Computed values

* CaPtSi (calcium platinum silicide) in I4_1md: PBEsol magnetic moment 0.00 μB/atom
* B2 CdHo: phonons alone in r2SCAN, at 300 K r2SCAN electron mean free path at 300 K 4.4 nm
* YRhO3 (yttrium rhodium oxide) in Pnma: r2SCAN calculated min. direct gap 1.20 eV
* KScS2 (potassium scandium sulfide) in R-3m: r2SCAN static dielectric constant κ 13.1
* Ga2InAsP2 in Imm2, temperature: 300, carriers: holes, doping: 19: r2SCAN hole mobility μh at 300 K along the second-highest-mobility axis (AMSET) 233 cm²/Vs, polar optical phonon (POP) fraction of intrinsic hole scattering at 300 K 89 %, Fröhlich scattering rate for holes in the pristine material at 300 K 12.7 per ps, μh (p = 10¹⁹ cm⁻³, 300 K, AMSET) 184 cm²/Vs, AMSET electrical conductivity at 300 K for a hole concentration of 10¹⁹ cm⁻³ 295 S/cm, peak p-type ZT at 300 K with an assumed lattice thermal conductivity 0.32
* neodymium oxide bromide (NdOBr) in P4/nmm: r2SCAN+D4 mass per unit volume 6.35 g cm⁻³, signed distance to the hull of all other phases (positive above) -144 meV atom⁻¹
* Bi2MgI2 (bismuth magnesium iodide) in R-3m: r2SCAN+rVV10 calculated min. direct gap 0.85 eV
* Hg2SCN in C2/m: r2SCAN+D4 E_form 0.22 eV atom⁻¹
* ilmenite-type magnesium metastannate in R-3: HSE06 calculated band gap 4.32 eV [experiment: MgSnO3 (phase not stated): optical gap 3.38 eV (film, direct allowed, spray-deposited from 1:1 Mg:Sn solution, annealed at 500 C, Tauc plot)]
* ordered Ta0.5Nb0.5SeCl in P3m1, temperature: 300: r2SCAN+D4 largest principal value of the lattice thermal conductivity tensor at 300 K from r²SCAN with van der Waals interactions 48.8 W/m·K, lattice thermal conductivity anisotropy κ_max/κ_min at 300 K (dispersion-corrected r2SCAN) 74.2, Tr(κL)/3 of the isotopically pure material at 300 K (BTE, r2SCAN functional) 34.54 W/m·K, mean fractional phonon linewidth ⟨Γ/ω⟩ at T = 300 K from vdW-corrected r²SCAN 0.3 %, relative weight of four-phonon processes in the scattering of heat-conducting phonons at 300 K (r2SCAN Boltzmann transport) 4 %, phonon mean free path at 50% cumulative lattice thermal conductivity at 300 K (BTE, r2SCAN) 119.2 nm
* YIn7P8 (yttrium indium phosphide) in F-43m: r2SCAN magnetic moment 0.00 μB/atom
* lithium aluminium oxide (LiAlO2) in P4/nmm: r2SCAN volume per atom 10.2 Å³ per atom [experiment: LiAlO2 (P41212): volume 10.52 Å³/atom (diffraction)]
* KNO in P-1: r2SCAN E_form -0.85 eV atom⁻¹
* SrAu4As2 (strontium gold arsenide) in R-3m: r2SCAN magnetic moment 0.00 μB/atom
* rock-salt magnesium monosulfide in Fm-3m, element: Mg: r2SCAN, with a core hole average Mg 2p3/2 core-electron binding energy (CEBE) in the core-hole approach 49.68 eV, ΔEB of Mg 2p3/2 (max − min over sites) 0.00 eV
* intermetallic La2Rh2In in P4/mbm: r2SCAN mass per unit volume 8.50 g cm⁻³, signed distance to the hull of all other phases (positive above) 37 meV atom⁻¹, atomisation energy per atom 5.01 eV atom⁻¹, DOS at the Fermi level 0.56 per eV per atom
* CsIrS2 (cesium iridium sulfide) in P6_3/mmc: r2SCAN mass per unit volume 7.23 g cm⁻³, atomisation energy per atom 4.24 eV atom⁻¹
* sodium metagermanate (Na2GeO3) in Cmc2_1: r2SCAN E_form -1.95 eV atom⁻¹
* CaPtP (calcium platinum phosphide) in P-6m2: r2SCAN, for the best-conducting or the mean polarisation photon energy at which the interband ε2 reaches 1 for the best-conducting or the mean polarization 0.94 eV, lowest plasmon energy (best-conducting or mean polarization) 14.60 eV
* MgIBr in P3m1: HSE06 calculated band gap 4.27 eV
* monoclinic Cu2GeS3 in Cc: r2SCAN electronic part of the relative permittivity (εel) 11.50, frequency of the lowest Γ-point optical mode 68 cm^-1, maximum phonon frequency ω_max at Γ (with NAC) 408 cm^-1
* Be2AlB4 (beryllium aluminum boride) in Immm: anisotropic Eliashberg theory in r2SCAN Tc within anisotropic Migdal-Eliashberg theory at the r2SCAN level 4.7 K
* Na5HP2O8 in Pmn2_1: r2SCAN, for one domain at 0 K abs(d33) 53.3 pC/N
* VO4Cl in Cc: r2SCAN, of the electrons alone, at long wavelengths birefringence Δn 0.667, refractive index (RI) 2.101
* SrSn3S4 in R3m: HSE06 calculated min. direct gap 1.28 eV
* CsRb2TaO8 in I-42m: r2SCAN E_form -1.56 eV atom⁻¹
* Na4Sn4(C2O4)3F6 in P-1: r2SCAN with independent particles and HSE06's gap, at 589 nm Δn at 589 nm (for hν < direct Eg) 0.362, refractive index n at 589 nm (below the direct band gap) 1.83
* ThBe2Te2Se2 in Cccm: r2SCAN volume per atom 24.8 Å³ per atom
* Rb2ZrSnTe4 in Ama2: r2SCAN+rVV10 E_form -0.95 eV atom⁻¹
* Pb4TeBr6 in Imm2: r2SCAN+rVV10 magnetic moment 0.00 μB/atom
* LaGe5 in Immm: r2SCAN frequency of the highest optical mode at q = 0 neglecting LO–TO splitting 221 cm^-1, lowest optical phonon frequency 74 cm^-1, ν(La) for oscillation in unison with its own images 104 cm^-1
* SiHBr in P2_1/m: r2SCAN+D4 mass per unit volume 2.47 g cm⁻³, signed distance to the hull of all other phases (positive above) 70 meV atom⁻¹